Calculated properties

GGA-PBEsol predicts that Cd<sub>3</sub>S<sub>2</sub>Te (Cm) (+1.5% biaxial strain parallel to (001)) has a volume per atom of 28.1 Å^3/atom.
r²SCAN predicts that scheelite-type CaMoO4 (I41/a) (at 6 GPa) has a volume per atom of 12.2 Å^3/atom. In experiments on CaMoO4 (I41/a) at ambient pressure, the volume is 12.99 Å³/atom (298 K, diffraction).
HSE gives Fe<sub>2</sub>P<sub>2</sub>O<sub>7</sub> (C2/m) (+0.5% axial strain in the [010] direction) a volume per atom of 11.0 Å^3/atom. Measurements on unstrained Fe2P2O7 (P21/c) find a volume of 11.11 Å³/atom (298 K, diffraction).
r²SCAN gives CuAl<sub>6</sub> (I4/mmm) (-0.75% biaxial strain parallel to (001)) a volume per atom of 15.0 Å^3/atom.
GGA-PBEsol predicts that CaCoGe (P4/nmm) (at 9 GPa) has a volume per atom of 16.5 Å^3/atom.
MACE-MPA-0 (machine-learned potential) predicts that Pd2CoNi4 (Imm2) has a volume per atom of 12.3 Å^3/atom.
GGA-PBEsol gives K<sub>6</sub>Fe<sub>2</sub>O<sub>5</sub> (Cm) a volume per atom of 19.2 Å^3/atom.
r²SCAN gives Zr<sub>2</sub>MnHg (P4/mmm) (7.5 GPa) a volume per atom of 18.0 Å^3/atom.
optB88-vdW gives Al<sub>2</sub>GeSe (I-42d) (-1.6% biaxial strain parallel to (001)) a volume per atom of 24.5 Å^3/atom.
r²SCAN gives BeP<sub>2</sub> (P2<sub>1</sub>/c) (5 GPa) a volume per atom of 15.4 Å^3/atom.
revTPSS predicts that Ge2TeS3 (C2) has a volume per atom of 25.3 Å^3/atom.
GGA-PBEsol gives CdBe<sub>3</sub>S<sub>3</sub>Se (Pmm2) a volume per atom of 17.2 Å^3/atom.
LDA predicts that Li<sub>4</sub>FeAs<sub>2</sub> (Immm) has a volume per atom of 20.8 Å^3/atom.
GGA-PBEsol predicts that Ta<sub>5</sub>Al<sub>3</sub> (I4/mcm) has a volume per atom of 16.7 Å^3/atom.
GGA-PBEsol gives LiCo<sub>3</sub>C (Pm-3m) a volume per atom of 9.9 Å^3/atom.
r²SCAN predicts that Pd2SiGe2 (R3m) has a volume per atom of 20.7 Å^3/atom.